When clinopyroxene MgGeO$_{3}$ (space group C2/c) is calculated with r2SCAN meta-GGA, the static dielectric constant is 8. In the lab, MgGeO3 (Pbca) shows a static permittivity of 6.8 (polycrystal, microwave dielectric measurement). We ran MS2 on GaAlPAs (space group R3m) (remark: doubtful: it includes the strain energy of another functional's geometry) and found that its heat of formation is -0.5 eV atom⁻¹. When RaMgBiH (space group P3m1) is calculated with GGA-PBEsol, the calculated band gap E$_{g}$ is 1.4 eV. We ran GGA-PBEsol on Ge$_{6}$SiC (space group R3m) (+1% axial strain in the [0001] direction) and found that its wavenumber of the lowest-lying optical phonon at the Brillouin zone centre (negative if imaginary) is 54.45 cm^-1. We ran DD-RSH-CAM on RbKAuAs (space group Ama2) (pressure: 3 GPa) and found that its calculated minimum vertical band gap is 1.992 eV. When ordered ScAl$_{0.5}$Ga$_{0.5}$ (space group Amm2) is calculated with HSE06 hybrid DFT, the calculated band gap E$_{g}$ is 0.0 eV. When KNa$_{2}$AuSe$_{2}$ (space group Pnnm) is calculated with N12, the m$_{e}$* is 0.64 m_0. When BiPSe$_{2}$I$_{2}$ (space group Pm) is calculated with r2SCAN+D3(BJ), the wavenumber of the lowest-lying optical phonon at the Brillouin zone centre (negative if imaginary) is -124.8 cm^-1.